DFT results

YbNi2Si2 in I4/mmm by r2SCAN => average volume per atom 15 Å³/atom
TiBaAs$_{2}$O$_{8}$ in No. 147 by SevenNet-0 (machine-learned potential) => average volume per atom 15 Å³/atom
ZnAg$_{2}$GeS$_{2}$Te$_{2}$ in No. 42 by r²SCAN+SOC => average volume per atom 26 Å³/atom
yttrium scandium indium nitride (YSc$_{2}$In$_{3}$N$_{6}$) in No. 164 by rVV10 => average volume per atom 13 Å³/atom
vanadium tungsten oxide (VWO$_{5}$) in No. 85 by rVV10 => average volume per atom 14 Å³/atom
Ir4Se3SF4 in R3m by HSE06+D3 => average volume per atom 17 Å³/atom
silver zirconium chloride (Ag$_{2}$ZrCl$_{6}$) in No. 148, biaxially strained by -1% in the (0001) plane by r²SCAN+rVV10 => average volume per atom 24 Å³/atom
Cd2HgS2Se in Imm2 by r2SCAN => average volume per atom 27 Å³/atom
ordered In$_{0.25}$Ga$_{0.75}$As$_{0.5}$Sb$_{0.25}$P$_{0.25}$ in No. 6 by SG4 => average volume per atom 25 Å³/atom
intermetallic Pt$_{5}$Pd$_{3}$ in No. 166 by optB88-vdW => average volume per atom 16 Å³/atom
intermetallic NbNi$_{2}$ in No. 71, biaxially strained by +1.2% in the (001) plane by PBEsol => average volume per atom 13 Å³/atom
SrAg$_{2}$GeCl$_{6}$ in No. 146 by WC => average volume per atom 25 Å³/atom
MgCdSSe in Pmm2 by vdW-DF3-opt1 => average volume per atom 25 Å³/atom
Ba3MgO4 in R-3c by rigid-ion Morse (force field) => average volume per atom 19 Å³/atom
B1 NaF, biaxially strained by -1.5% in the (111) plane by LDA => average volume per atom 11 Å³/atom [measured: unstrained NaF (Fm-3m): volume = 12.44 Å³/atom (303 K, diffraction)]
ZrS in P4/nmm by GFN1-xTB (tight binding) => average volume per atom 20 Å³/atom [measured: volume = 19.88 Å³/atom (diffraction)]